crystal	space group	case	theory	remark	result	expt.
alpha-Sn	-	[111] axis strained uniaxially by -1%	GFN1-xTB (tight binding)	without LO-TO splitting	highest zone-center phonon 216 cm-1	Sn (diamond cubic (alpha-Sn), Fd-3m): highest zone-centre phonon = 198 cm⁻¹ (film, 300 K, Raman spectroscopy)
tetragonal Cu2BeS2	I4/mmm	-	r2SCAN meta-GGA	-	formation energy 0.24 eV/atom	-
hexagonal Ru3YB2	P6/mmm	-	DFT (PBEsol)	-	lattice constant a 5.452 Å; lattice constant c 2.996 Å; density 8.909 g/cm³; mean distance to the nearest neighbour 2.310 Å; mean distance from Y to its 20 nearest neighbours 3.110 Å	a = 5.475, c = 3.027 Å (powder X-ray diffraction)
trigonal ordered In0.5Sc0.5N	P3m1	-	DFT (PBE)	-	calculated band gap 1.38 eV	-